First-principles data

Within DFT (r2SCAN), CrZr$_{2}$Ge$_{2}$ [P4/mbm] is found to have a volume of 18.1 Å3/atom.
VTiAgO$_{5}$ [P2$_{1}$/m] (no spin) was studied in DFT (r2SCAN), where its volume equals 12.7 Å3/atom.
Rh$_{2}$MgCaO$_{5}$ [Pnnm] was studied in DFT (r2SCAN), where its volume equals 10.7 Å3/atom.
Within DFT (r2SCAN), Pd$_{5}$Co$_{3}$ [Cmmm] is found to have a volume of 13.7 Å3/atom.
KFeO$_{4}$C [P2$_{1}$/c] was studied in r2SCAN+U, where its volume equals 12.9 Å3/atom.
K$_{2}$FrAs [Fm$\bar{3}$m] was studied in DFT (r2SCAN), where its volume equals 36.7 Å3/atom.
K3SnTe3 [C2/m] was studied in DFT (r2SCAN), where its volume equals 41.1 Å3/atom. When K3SnTe3 (P21/c) is measured, the volume is 40.08 Å³/atom (diffraction).
ScLa$_{3}$As$_{4}$ [C2/m] was studied in r2SCAN+rVV10, where its volume equals 27.1 Å3/atom.
Within r2SCAN+U, MoMn$_{2}$O$_{6}$ [P$\bar{1}$] is found to have a volume of 10.9 Å3/atom.
Within r2SCAN+rVV10, Te$_{2}$S$_{5}$ [P2$_{1}$2$_{1}$2$_{1}$] is found to have a volume of 25.2 Å3/atom.
Within DFT (r2SCAN), TiYN$_{2}$ [P3] is found to have a volume of 12.3 Å3/atom.
Within r2SCAN+rVV10, Nb$_{2}$SeS$_{2}$ [P$\bar{3}$m1] is found to have a volume of 19.6 Å3/atom.
NiLu$_{2}$O$_{5}$ [P2$_{1}$2$_{1}$2$_{1}$] was studied in r2SCAN+U, where its volume equals 12.0 Å3/atom.
Within r2SCAN+U, Cr$_{3}$CaO$_{4}$ [Pm$\bar{3}$n] is found to have a volume of 11.4 Å3/atom.
Within DFT (r2SCAN), Ca$_{4}$O$_{3}$ [P4/nmm] is found to have a volume of 18.4 Å3/atom.
Rh$_{7}$NiS$_{12}$ [P1] was studied in DFT (r2SCAN), where its volume equals 15.6 Å3/atom.
Ru$_{2}$MgO$_{5}$ [C2/c] was studied in DFT (r2SCAN), where its volume equals 10.7 Å3/atom.
CuAgO [Cmme] was studied in DFT (r2SCAN), where its volume equals 15.1 Å3/atom.
TiTa2FeCoGeC3 [P4mm] was studied in DFT-PBEsol, where its volume equals 11.0 Å3/atom.
Within r2SCAN+rVV10, MgMoTeO$_{6}$ (magnesium telluromolybdate) [P2$_{1}$2$_{1}$2] is found to have a volume of 12.9 Å3/atom. Experiment gives it a volume of 13.12 Å³/atom (296 K, diffraction).
YCu3O3 [P2/c] was studied in DFT (r2SCAN), where its volume equals 13.5 Å3/atom.
VTiZrO$_{6}$ [C2] was studied in r2SCAN+U, where its volume equals 11.0 Å3/atom.
Within r2SCAN+rVV10, GaCuP [P$\bar{3}$m1] is found to have a volume of 16.7 Å3/atom.
ZrSe$_{4}$ [P2$_{1}$] was studied in r2SCAN+rVV10, where its volume equals 26.1 Å3/atom.
Within DFT (r2SCAN), CuAu2O4 [Cmmm] is found to have a volume of 14.3 Å3/atom.
Within DFT (r2SCAN), Al$_{2}$Ni$_{5}$Ca$_{12}$LiO$_{24}$ [R32] is found to have a volume of 11.2 Å3/atom.
Within r2SCAN+rVV10, Nb$_{6}$NiS$_{8}$ [P$\bar{3}$] is found to have a volume of 17.6 Å3/atom.
Within r2SCAN+rVV10, W$_{2}$As$_{3}$ [C2/m] (no spin) is found to have a volume of 18.5 Å3/atom.
FeCsSiO$_{4}$ [F$\bar{4}$3m] was studied in DFT (r2SCAN), where its volume equals 18.4 Å3/atom.
BaCs$_{6}$Cl$_{8}$ [Fm$\bar{3}$m] was studied in DFT (r2SCAN), where its volume equals 45.5 Å3/atom.
Al$_{2}$Mn [C2/c] (no spin) was studied in DFT (r2SCAN), where its volume equals 13.0 Å3/atom.
Within r2SCAN+rVV10, CrSbS3 [R-3] is found to have a volume of 21.9 Å3/atom.